Computed values

At the LDA level, KMgSb (space group P4/nmm, #129) (-4.5% biaxial strain in the (110) plane) (remark: doubtful) shows a static relative permittivity of 12. At the PBEsol level, CdZnS2 (space group P3m1, #156) (+1% biaxial strain in the (0001) plane, other dimensions held) (remark: doubtful) shows a static relative permittivity of 10. At the r²SCAN level, Sr2HfSnO6 (space group Fm-3m) shows a static relative permittivity of 60. At the PBEsol level, wolframite-type zinc tungstate shows a static relative permittivity of 18. In the lab, it shows a static permittivity of 15 (microwave permittivity).